| Formula | Symmetry | System | Functional | Remark | Result | measured |
|---|---|---|---|---|---|---|
| MoSeTe | #160 | 2D slab, layer count 2 | DFT (LDA) | - | theoretical energy band gap 0.78 eV | - |
| Ge5Si | Cm | B substituting for Ge (next to 2 Ge and 2 Si), under +1% of biaxial strain in the (001) plane, 1 in 25 | SevenNet-0 (machine-learned potential) | - | substitutional energy 0.86 eV | - |
| Ti₃NbSi₈ | #8 | Hf-for-Ti substitution (site 1 of 2), sublattice concentration 1/6 | DFT-PBE | - | electronic DOS in a window of about ±0.4 eV centered on the Fermi energy 0.355 states/eV per atom | - |
| 1T-PtSSe | - | 2D slab, 1 ML | DFT (LDA) | doubtful | E_vac − E_CBM 5.14 eV | - |
| hexagonal Ni₃Sn(0001) surface | - | t_film = 10.6 Å | DFT-PBEsol | doubtful: it includes the strain energy of another functional's geometry | E_surf 1.71 J/m^2 | - |
| ordered PbSnSe₀.₅S₁.₅ | - | 2D slab | PW91 | doubtful | E_vac − E_VBM 4.02 eV | - |
| MnBi | #194 | - | DFT-PBEsol | - | lattice parameter a 4.233 angstrom; lattice parameter c 5.657 angstrom; crystal density 9.986 g/cm³; average nearest-neighbour interatomic distance 2.824 angstrom; minimum interatomic distance 2.824 angstrom | a = 4.3, c = 6.112 Å (NiAs type), density = 9040 kg/m³, or 9.04 g/cm³ (NiAs type) |
| GaN(101̄0) surface | - | t_film = 8.4 Å | PET-OMAD-S (machine-learned potential) | - | E_surf 1.69 J/m^2 | - |
| Ni2GeSi | P21 | (100) surface, 9.1 Å film | DFT (LDA) | - | average nearest-neighbour interatomic distance 2.305 angstrom; film thickness (nucleus to nucleus) 7.991 angstrom; minimum interatomic distance 2.222 angstrom | - |
| w-BN | P63mc | (11-20) surface, 3.8 Å film | DFT (LDA) | - | E_vac − E_VBM 6.51 eV | - |
| stannite Cu₂CdSnSe₄ | #121 | - | DFT-r2SCAN | - | lattice parameter a 5.859 angstrom; lattice parameter c 11.46 angstrom | a = 5.825, c = 11.389 Å (295 K, powder XRD) |
| Al5Ga3Te2Se3S3 | P3m1 | - | PBE+D3(BJ) | - | formation energy per atom -0.57 eV per atom | - |
| Ti₄Mo₂AlSn | #166 | - | WC | - | electronic DOS in a window of about ±0.4 eV centered on the Fermi energy 0.633 states/eV per atom | - |
| NbWTi₂O₈ | #6 | neutral missing O atom (site 3 of 8), 24-atom simulation cell, with respect to the elemental phases | DFT (LDA) | - | E_f 6.21 eV | - |
| Janus SnSSe | P3m1 | sheet, 4 layers | PBE+D3 | - | directionally averaged hole effective mass (harmonic mean) 0.419 mₑ | - |
| MnInAl | #69 | Ge-for-Al substitution, doped with 25% germanium | PW91 | - | electronic DOS in a window of about ±0.4 eV centered on the Fermi energy 0.628 states/eV per atom; DOS spin polarization near EF -5.34 %; net spin magnetic moment per cell 6.715 μ_B; max. atomic spin moment ms 1.860 μ_B | - |
| LaCo₂Ge(112̄0) surface | #166 | t_film = 4.0 Å | DFT (LDA) | - | electronic DOS in a window of about ±0.2 eV centered on the Fermi energy 0.963 states/eV per atom | - |
| IrPtSi2 | P21/m | - | SevenNet-0 (machine-learned potential) | - | G_Hill 29.92 GPa; Hill-averaged Young's modulus 84.13 GPa | - |
| RuNiGe4 | R-3m | neutral Ru-on-Ni antisite, 24-atom cell | revPBE | - | electronic DOS in a window of about ±0.4 eV centered on the Fermi energy 0.512 states/eV per atom | - |
| hexagonal MoP(112̄0) surface | - | t_film = 8.0 Å | DFT-PBEsol | - | E_surf 2.74 J/m^2 | - |
| ordered Ga₀.₅Al₀.₅P₀.₅Sb₀.₅ | #160 | - | PET-OMat-S (machine-learned potential) | - | G_Hill 31.24 GPa; Hill-averaged Young's modulus 79.04 GPa; elastic constant C11 98.58 GPa; elastic constant C12 33.08 GPa; elastic constant C13 30.97 GPa; elastic constant C33 118.3 GPa | - |
| BaSeS₃(001) surface | #11 | t_film = 20.4 Å | r2SCAN+D3(BJ) | - | E_vac − E_CBM 3.86 eV | - |
| ordered Al₀.₇₅Ga₀.₂₅As | #215 | - | DFT-PBE | - | G_Hill 40.02 GPa; Hill-averaged Young's modulus 99.83 GPa; alloy formation enthalpy from the F4̄3m parent compounds AlAs and GaAs 2.526 meV atom⁻¹; VRH Poisson's ratio 0.247; empirically predicted hardness HV 6.042 GPa; speed of sound (longitudinal, polycrystalline) 5.486 km s⁻¹ | - |
| Sc₂InN₃ | #71 | - | DFT-HSE06 | - | theoretical energy band gap 2.28 eV | - |